First-principles data

Q: What does DFT-LDA give for stannite copper cadmium germanium sulfide?
A: The volume is 18.7 Å³ per atom.
Experiment gives Cu2CdGeS4 (Pmn21) a volume of 19.85 Å³/atom (diffraction).

Q: What does DFT (PBEsol) give for CaCd2Zn2S5 in R3m?
A: The hole mass (harmonic mean over directions) is 0.490 m_e.

Task: estimate the r2SCAN meta-GGA result for Sc₃Sb₂ in R-3m, no. 166.
Answer: energy of formation -0.78 eV per atom

Q: What does PET-OMAD-S (machine-learned potential) give for Mo₃Nb₂Zr in P4/mmm, no. 123?
A: The energy of formation is -0.05 eV per atom.

Q: What does r2SCAN meta-GGA give for B₃N₂P in C222, no. 21 (at a pressure of 3 GPa) (remark: without LO-TO splitting)?
A: The top optical phonon is 1130 cm⁻¹.

Q: What does HSE06 hybrid DFT give for ordered AlP₀.₇₅As₀.₂₅ in R3m, no. 160?
A: The computed smallest direct gap is 3.036 eV.

Q: What does DFT (PBEsol) give for VTiRh6 in P4/mmm?
A: The volume is 13.5 Å³ per atom.

Q: What does rev-vdW-DF2 give for RuWVTa in P4mm, no. 99 (-4.5% axial strain along [110] at fixed cross-section)?
A: The density of states within about 0.2 eV of the Fermi level is 0.498 states/eV per atom, the mean Fermi velocity is 3.577 10⁵ m/s, the energy relative to the unstrained cell is 39.34 meV/atom and the uniaxial stress, positive in tension is -20.55 GPa.

Task: estimate the r2SCAN meta-GGA result for WSr₂CO₆ in P-1, no. 2 (remark: without LO-TO splitting).
Answer: top optical phonon 798 cm⁻¹

Task: estimate the r2SCAN+SOC result for CuScTe2 in I-42d.
Answer: energy of formation -0.75 eV per atom

Q: What does DFT (PBEsol) give for Al₂RbCsS₄ in C2, no. 5 (-3% uniaxial deformation along [010])?
A: The energy relative to the unstrained cell is 1.628 meV/atom and the uniaxial stress, positive in tension is -0.606 GPa.

Task: estimate the r2SCAN+rVV10 result for ZrNi2In3 in P6/mmm.
Answer: volume 18.1 Å³ per atom

Task: estimate the DD-RSH-CAM result for CuPS3 in P42/mnm (at 8 GPa).
Answer: computed band gap 2.18 eV
Experimentally, CuPS3 (P42/mnm) at ambient pressure has a band gap of 2.2 eV (298 K, UV-vis diffuse reflectance).

Task: estimate the HSE06 hybrid DFT result for In₃S₂ in R-3m, no. 166.
Answer: lowest optical phonon at the zone centre (negative if imaginary) 37.47 cm⁻¹

Task: estimate the r2SCAN meta-GGA result for Sc₂LaNSe₂ in P-3m1, no. 164.
Answer: volume 19.1 Å³ per atom

Task: estimate the DFT-LDA result for TaNb2Si6 in C222.
Answer: density of states within about 0.2 eV of the Fermi level 0.372 states/eV per atom

Q: What does DFT (PBEsol) give for InZnAuSc in F-43m, no. 216 (remark: doubtful: two programs disagree under PBEsol)?
A: The electron-phonon coupling constant λ is 0.394.

Q: What does r2SCAN+rVV10 give for IrPbNaH₆ in P3m1, no. 156?
A: The energy of formation is -0.17 eV per atom.

Q: What does v2-sregTM give for Ag₄Br₂I₃Cl₃ in Cm, no. 8?
A: The density of states within about 0.4 eV of the Fermi level is 0.614 states/eV per atom.

Task: estimate the r2SCAN+SOC result for SnTiScN in P-3m1, no. 164.
Answer: volume 15.7 Å³ per atom

Q: What does vdW-DF-cx give for AlV₂ in Cmcm, no. 63 ((010) in-plane biaxial strain of +3%)?
A: The density of states within about 0.2 eV of the Fermi level is 1.025 states/eV per atom.

Task: estimate the Hartree-Fock result for Zn3V2O8 in P-1 (at 5 GPa) (remark: without LO-TO splitting).
Answer: top optical phonon 1046 cm⁻¹

Q: What does LAK give for ordered Sn₀.₂₅Si₀.₂₅Ge₀.₅ in Pmm2, no. 25?
A: The energy of formation is 0.11 eV per atom.

Task: estimate the AM05 result for Ni₃Rh in I4/mmm, no. 139 (fixed CoNi₃ cell).
Answer: density of states within about 0.2 eV of the Fermi level 1.523 states/eV per atom, mean Fermi velocity 2.333 10⁵ m/s, spin polarisation near the Fermi level -9.95 % and largest spin moment on one atom 0.571 μB

Task: estimate the r2SCAN meta-GGA result for zinc-blende AlP in F-43m (-3% biaxial strain in the (111) plane).
Answer: static permittivity 9.3
As measured, unstrained AlP (zincblende, F-43m) has a static permittivity of 9.8.

Q: What does DFT (PBEsol) give for Cu₄Pt in I4/m, no. 87?
A: The volume is 12.2 Å³ per atom.

Q: What does B3LYP give for MgLa2TiO6 in R-3?
A: The volume is 12.4 Å³ per atom.
Experimentally, MgLa2TiO6 (P21/c) has a volume of 12.10 Å³/atom (diffraction).

Task: estimate the BEEF-vdW result for PdMg₂ in I4/mmm, no. 139 (remark: without LO-TO splitting).
Answer: top optical phonon 292 cm⁻¹

Task: estimate the evGW0@PBEsol result for AlZn₂AgSe₄ in I-42m, no. 121.
Answer: computed band gap 2.29 eV

Task: estimate the rigid-ion Morse (force field) result for Mg2SiO4 in P-3m1 (-1.2% uniaxial strain along [1-100]).
Answer: volume 10.7 Å³ per atom
In the lab, unstrained Mg2SiO4 (Pnma) shows a volume of 10.37 Å³/atom (295 K, diffraction).

Q: What does r2SCAN meta-GGA give for Cd2SnO4 in C2/m?
A: The mean electron mass is 0.20 electron masses.
In experiments on Cd2SnO4 (Fd-3m), the electron mass is 0.22 m_e (film, method of four coefficients).

Task: estimate the DFT-LDA result for SnOsNbLi in F-43m, no. 216.
Answer: static permittivity 45.2